Calculated properties

| Crystal | Space group | Case | Functional | Remark | Result | experimental value |
|---|---|---|---|---|---|---|
| C6H8N10O10 | P-1 | at 3 GPa | HSE06+D3 | - | average volume per atom 9.0 Å^3/atom | C6H8N10O10 (P-1) at ambient pressure: volume 10.11 Å³/atom (173 K, diffraction) |
| Mn2Pt3Zn | P-3m1 | - | PET-OMat-S (machine-learned potential) | not the ground state | E_form -0.43 eV atom⁻¹ | - |
| Hf2PtGe | P2_1/m | - | hybrid DFT (HSE06) | - | near-Fermi-level density of states (DOS, window half-width ≈ 0.2 eV) 0.429 states/eV per atom | - |
| Cs2AuSb | Cmcm | - | PBEsol+D3(BJ) | doubtful: it relaxed to a cell whose proportions differ from the given one's by over 8% | compression modulus 23 GPa | - |
| ZnBAsO5 | P3_121 | - | DFT-PBEsol | doubtful | hole effective mass mh* harmonically averaged over directions 1.625 m0 | - |
| C8H7ClO2Ru | P-1 | - | r²SCAN+D3(BJ) | - | E_form -0.31 eV atom⁻¹ | - |
| Fe3Pd4Si | I4/mmm | - | OFR2 | not the ground state; doubtful | near-Fermi-level density of states (DOS, window half-width ≈ 0.4 eV) 0.947 states/eV per atom | - |
| CoPtPd2 | Pmmm | - | HSEsol | - | calculated E_gap 0.00 eV | - |